Simulation summary

Within r2SCAN, monoclinic ordered MnRh₂Se₁.₅S₂.₅ [Cm] is found to have a crystal density of 5.75 g/cc, a ΔE vs. competing phases of 16 meV atom⁻¹ and an E_coh per atom of 4.33 eV/atom.
Within r²SCAN+rVV10, orthorhombic Br₆Ca₂InK [Amm2] is found to have a crystal density of 3.76 g/cc, a ΔE vs. competing phases of 1 meV atom⁻¹ and an E_coh per atom of 3.63 eV/atom.
hexagonal GeNi₃Sc₂ [P6₃/mmc] was studied in PBE, where its crystal density equals 6.51 g/cc, its ΔE vs. competing phases equals 9 meV atom⁻¹, its E_coh per atom equals 5.04 eV/atom and its Fermi-level density of states equals 0.53 per eV per atom.
tetragonal Eu₂OSb₂Sr₂ [I4/mmm] was studied in r²SCAN+rVV10, where its crystal density equals 6.02 g/cc, its ΔE vs. competing phases equals -22 meV atom⁻¹, its E_coh per atom equals 4.31 eV/atom and its Fermi-level density of states equals 0.07 per eV per atom.
Within r2SCAN, hexagonal AuGdIn [P6̄2m] is found to have a crystal density of 11.16 g/cc, a ΔE vs. competing phases of -63 meV atom⁻¹, an E_coh per atom of 4.10 eV/atom and a Fermi-level density of states of 0.34 per eV per atom.
monoclinic BSe₃Tl [Cc] was studied in r2SCAN, where its crystal density equals 5.97 g/cc, its ΔE vs. competing phases equals 4 meV atom⁻¹ and its E_coh per atom equals 3.47 eV/atom.
Within r²SCAN+rVV10, monoclinic CuH₄O₄Zn [P2₁] is found to have a crystal density of 3.94 g/cc, a ΔE vs. competing phases of 33 meV atom⁻¹ and an E_coh per atom of 3.76 eV/atom.
SrO [P3m1] was studied in r2SCAN, where its crystal density equals 4.50 g/cc, its ΔE vs. competing phases equals 159 meV atom⁻¹ and its E_coh per atom equals 5.13 eV/atom. Measurements on SrO (Fm-3m) find a cohesive energy of 5.18 eV per atom (with the zero-point motion left in, extrapolated to 0 K, from enthalpies of formation and atomisation). Measurements on SrO (cubic, Fm-3m) find a density of 4.99 g/cm³ (single crystal, 300 K).